Calculated properties

crystal, symmetry, case, measured, method, remark, result
tungsten trioxide, P4/nmm, "neutral interstitial tungsten, 32 atoms/cell", -, PBE, -, max. displacement of host atoms 0.581 Å
In₂GaAlP₄, P3m1, "neutral aluminum on the phosphorus site (next to 1 Al and 3 In), 32-site supercell, all Δμ = 0 relative to the elemental phases", -, PBE, doubtful: it includes the strain energy of another functional's geometry, formation enthalpy 2.86 eV
SnSi₃C₄, R3m, -, -, HSE06@PBE, -, calculated electronic band gap 1.39 eV
orthorhombic tungsten diphosphide, -, "(010) facet, 11.1 Å thick layer", -, PBE, -, WF 5.05 eV
TiSi2, -, "(001) film, about 11 Å thick", -, LDA, -, density of states within about 0.2 eV of the Fermi energy 0.566 states/eV per atom
quartz-type germanium dioxide, -, "neutral germanium-site vacancy, 27 atoms/cell", -, r2SCAN, -, total magnetic moment per cell 4 μ_B; maximum spin magnetic moment on a single atom 0.869 μ_B
stishovite (SiO2), P42/mnm, "(110) surface, 14.8 Å film", -, r2SCAN, -, average distance from each atom to its closest neighbor 1.736 Å; film thickness (nucleus to nucleus) 14.22 Å; min. internuclear distance 1.665 Å
TlInTe₅, I4̄, "neutral interstitial thallium, 28-site supercell, all Δμ = 0 relative to the elemental phases", -, PBEsol, doubtful, formation enthalpy 0.38 eV
platinum(II) iodide, P1̄, "gold at the platinum position, on 1 of 12 sublattice sites", -, PBE, doubtful: it includes the strain energy of another functional's geometry, substitutional energy 0.24 eV
BaPbTi₂O₆, I4mm, "indium at the titanium position, on 1 of 6 sublattice sites", -, PBEsol, -, unit-cell parameter a 5.591 Å; c-axis lattice parameter 8.400 Å; average bond length at the dopant site (5 nearest neighbors) 2.101 Å; change in average atomic volume 3.470 %
HfZrTi2O8, I-4, -, -, r2SCAN, -, volume per atom 10.7 Å³/atom
CsCl-type ruthenium aluminide, -, "neutral ruthenium on the aluminum site, supercell size: 32 atoms, chemical potential limit: Al-rich", -, PBE, -, formation enthalpy 3.67 eV
TaNbN₂, Imm2, "(100) facet, 4.4 Å thick layer", -, SevenNet-l3i5 (machine-learned potential), -, surface energy per unit area 2.81 J/m²
BaSrPt₂As₂, P3̄m1, "neutral barium on the strontium site, 24-site supercell, all Δμ = 0 relative to the elemental phases", -, PBEsol, -, formation enthalpy 0.26 eV
2H-molybdenum disulfide, P6₃/mmc, "neutral sulfur-site vacancy, 24 atoms/cell", -, PBE+D3(BJ), -, average outward displacement of the defect's nearest neighbors -0.027 Å; max. displacement of host atoms 0.038 Å
PtCdSb3, I4mm, "sheet, 2 layers", -, PBE+D3(BJ), doubtful, WF 4.35 eV
Z-phase NbCrN, -, "(100) facet, 4.5 Å thick layer", -, vdW-DF-cx, doubtful, surface energy per unit area 3.67 J/m²
GeSiN₂O, Cm, "bismuth at the germanium position, dopant: Bi, 16.7%", -, PBE, -, total magnetic moment per cell 0.999 μ_B; maximum spin magnetic moment on a single atom 0.258 μ_B
CoNi2Si6, Immm, -, -, PBE, -, density of states within about 0.4 eV of the Fermi energy 0.168 states/eV per atom
bcc strontium, -, -, Sr (Fm-3m): volume 56.32 Å³/atom (diffraction), revPBE, -, volume per atom 52.9 Å³/atom
MgCu2-type BaPd₂, -, "silver at the palladium position, on 1 of 16 sublattice sites", -, PBEsol, doubtful, density of states within about 0.4 eV of the Fermi energy 0.335 states/eV per atom
SnGeSeTe, Pm, "atomically thin sheet, 2 layers thick", -, rev-vdW-DF2, doubtful, electron affinity (EA) 4.89 eV
GaAlPSb, R3m, -, -, PET-OMAD-S (machine-learned potential), -, volume per atom 24.2 Å³/atom
rutile zinc fluoride, P4₂/mnm, "(001) facet, 7.8 Å thick layer", -, PBEsol, -, electron affinity (EA) 4.04 eV
SrFe₄Sb₁₂, Im3̄, "ruthenium at the iron position, dopant: Ru, 25%", -, revPBE, doubtful, density of states within about 0.4 eV of the Fermi energy 0.479 states/eV per atom; spin polarization around the Fermi energy -70.45 %
antifluorite potassium sulfide, -, "(111) facet, 16.6 Å thick layer", -, vdW-DF-cx, -, E_vac − E_VBM 2.86 eV
VAlO3, R-3, "(0001) surface, 4.5 Å film", -, PBEsol, -, density of states within about 0.2 eV of the Fermi energy 0.934 states/eV per atom; spin polarization around the Fermi energy 100 %; maximum spin magnetic moment on a single atom 1.247 μ_B
Ge₃Si, P4̄m2, "(100) facet, H-capped slab of thickness 9.9 Å", -, PBEsol, -, nucleus-to-nucleus film thickness excluding hydrogen atoms 7.925 Å; minimum interatomic distance excluding H atoms 2.392 Å
Zr₃Tl, Pm3̄n, -, -, PBEsol, -, unit-cell parameter a 5.584 Å
AlGaP₂, P4̄m2, "neutral aluminum on the gallium site, 32-site supercell, all Δμ = 0 relative to the elemental phases", -, r2SCAN+D3(BJ), doubtful: it includes the strain energy of another functional's geometry, formation enthalpy -0.47 eV
BaPSe₃, P2₁/c, "(010) facet, 8.1 Å thick layer", -, PBE, -, average distance from each atom to its closest neighbor 2.434 Å; film thickness (nucleus to nucleus) 7.696 Å; min. internuclear distance 2.194 Å
ZrPtSi₂, Pmma, "neutral platinum-site vacancy, 32-site supercell, all Δμ = 0 relative to the elemental phases", -, PBE, doubtful: it includes the strain energy of another functional's geometry, formation enthalpy 1.71 eV